* NbAs(001) (I41md) on top of Al5C3N(0001) (P63/mmc): r²SCAN+rVV10 minimum atom–atom distance between film and substrate 2.92 angstrom, interface dipole potential 0.28 eV
* Au2Pd3Mn (Cmmm, #65), 197Au Mössbauer spectrum: r2SCAN meta-GGA Au quadrupole splitting -0.60 mm/s, principal EFG component Vzz at the Au site -5.38 ×10²¹ V/m², ηQ(Au) 0.53
* Be2Ir2CoFeSi2 (P-4m2, #115): r2SCAN meta-GGA principal EFG component Vzz at the Si site -0.34 ×10²¹ V/m²
* La3TaN4 (Pmn21): HSE06 hybrid DFT computed band-gap energy 0.30 eV
* C7H9N3O2 (P-1): r²SCAN+rVV10 shifted to the HSE06 gap Abbe coefficient 13
* Pd3V (P63/mmc, #194): r²SCAN with spin–orbit coupling magneto-crystalline anisotropy energy density K_MCA 0.57 MJ/m³, E_MCA 0.21 meV per magnetic atom
* AuAsTe4 (C2/m): r²SCAN+rVV10 elastic stiffness C46 -1.0 GPa
* orthorhombic BaF2 (Pnma), La on Ba's site, in the growth that favours it most: r²SCAN with HSE06 band edges (remark: further charges may be stable) defect formation energy with EF halfway between the VBM and CBM -2.34 eV
* KNaO4 (P2/c, #13): HSE06 hybrid DFT maximum absolute site-projected moment within O spheres 0.32 μB
* MnSe5 (P2/m, #10): r²SCAN with spin–orbit coupling μ_orb of Mn (spins ∥ [1 0 0.87]) 0.027 μB
* Zr3TeI7 (P3m1): r²SCAN+rVV10 shifted to the HSE06 gap photon energy at which the direct absorption coefficient reaches 10 μm⁻¹ 2.05 eV
* AuPd4Cr (C2/m, #12): r2SCAN meta-GGA magnitude of the Au quadrupole coupling constant 96.8 MHz, position of the highest-frequency peak in the gold NQR spectrum 49.7 MHz
* URbS2 (R-3m, #166): HSE06 hybrid DFT computed band-gap energy 0.41 eV
* PdFe2O (Cm, #8): r2SCAN meta-GGA average Bader charge of Fe 0.90 e, average Bader charge of Pd -0.57 e, average Bader charge of O -1.24 e
* RbK2HgF6 (P21/c): r2SCAN meta-GGA principal EFG component Vzz at the Hg site -20.6 ×10²¹ V/m², ηQ(Hg) 0.12, magnitude of the Hg quadrupole coupling constant 193 MHz, position of the highest-frequency peak in the mercury NQR spectrum 96.7 MHz
* CuScO2(11-20) (P63/mmc) with a Bi2OS2(001) (P4/nmm) overlayer: r²SCAN+rVV10 with HSE06 band edges valence band step from the substrate to the film 0.00 eV, conduction band step from the substrate to the film -2.99 eV
* SnGa2Pt3 (P21/m, #11): r2SCAN meta-GGA daylight transmittance of a 10 nm film 32 %
* cubic barium metastannate, tin self-interstitial (Sn_i), in the growth that favours it most: r²SCAN with HSE06 band edges (remark: further charges may be stable) defect formation energy with EF halfway between the VBM and CBM 3.39 eV
* ZnPtLaGe2 (I-4m2, #119): r2SCAN meta-GGA principal EFG component Vzz at the La site -0.46 ×10²¹ V/m², magnitude of the La quadrupole coupling constant 2.27 MHz, position of the highest-frequency peak in the lanthanum NQR spectrum 0.486 MHz, principal EFG component Vzz at the Pt site -8.16 ×10²¹ V/m², ηQ(Pt) 0.00
* CrAlS3 (Pnma, #62): r2SCAN meta-GGA Néel transition temperature 40 K, spin-wave velocity vsw (maximum) 1.5 km/s
* ScVO2(SeO3)2 (P21/c), Cr on Sc's site, in the growth that favours it most: r²SCAN with HSE06 band edges formation energy (charge +2, Fermi level at VBM) -0.25 eV, formation energy (charge +1, Fermi level at VBM) -0.13 eV
* A15 Nb3Sn (Pm-3n): MS2 unit-cell edge length a 5.277 angstrom [experiment: a = 5.303 Å (diffraction)]
* BiAgSr (P63/mmc, #194): r²SCAN with spin–orbit coupling (remark: The undoped crystal's own electrons and holes change the coefficient by 10 μV/K or more up to 10¹⁹ per cm³ at 300 K, up to 10²⁰ at 600 K and up to 10²⁰ at 900 K, and the second set's often at heavier doping and lower temperature too. Those values, of which some even have their sign reversed, hang on the overlap, and on giving electrons and holes the same relaxation time. r2SCAN can close a real gap) Seebeck coefficient S (undoped, DOS scattering, 300 K) 40 uV/K
* cesium vanadium trioxide (CsVO3) (Pbcm, #57), on the r2SCAN structure: G0W0@r²SCAN, plus r²SCAN's shift by spin-orbit coupling computed Eg^dir 5.48 eV
* RhPt3 (Pmmm): r²SCAN with spin–orbit coupling Rh orbital moment for magnetization along the a axis 0.018 μB, orbital moment μL of Rh for b-axis magnetisation 0.065 μB
* La3CoRu (P21/m): r2SCAN meta-GGA average cobalt spin moment with its induced spin polarisation included 0.61 μB
* Ba2OTe (P4/nmm, #129): r²SCAN with spin–orbit coupling undoped a-axis Seebeck coefficient at 900 K -739 uV/K, undoped c-axis Seebeck coefficient at 900 K 318 uV/K
* YAu2Si2 (I4/mmm): r2SCAN meta-GGA principal EFG component Vzz at the Y site 0.03 ×10²¹ V/m², principal EFG component Vzz at the Au site -12.2 ×10²¹ V/m², ηQ(Au) 0.00, magnitude of the Au quadrupole coupling constant 162 MHz, position of the highest-frequency peak in the gold NQR spectrum 80.9 MHz, principal EFG component Vzz at the Si site -0.09 ×10²¹ V/m²
* Hg2GeSiAs4 (I-4, #82), holes: HSE06 with spin–orbit coupling thermoelectric power (TEP) at 300 K with doping of 1e+18 per cubic centimetre 290 uV/K, thermoelectric power (TEP) at 300 K with doping of 1e+19 per cubic centimetre 161 uV/K, thermoelectric power (TEP) at 300 K with doping of 1e+20 per cubic centimetre 85 uV/K, thermoelectric power (TEP) at 300 K with doping of 1e+21 per cubic centimetre 36 uV/K
* Al3Pt2La (P6/mmm, #191): r2SCAN meta-GGA principal EFG component Vzz at the Pt site -12.3 ×10²¹ V/m², ηQ(Pt) 0.00
* MnMgP4O12 (C2/c, #15), at 600 K: r²SCAN+U median mean free path (MFP) of heat-conducting phonons 1.8 nm, median phonon group velocity (heat-carrying modes) 2.5 km/s, τ_median of heat-conducting phonons 0.85 ps
* Ga10PtY2 (I4/mmm, #139): r2SCAN meta-GGA principal EFG component Vzz at the Pt site 8.18 ×10²¹ V/m², ηQ(Pt) 0.00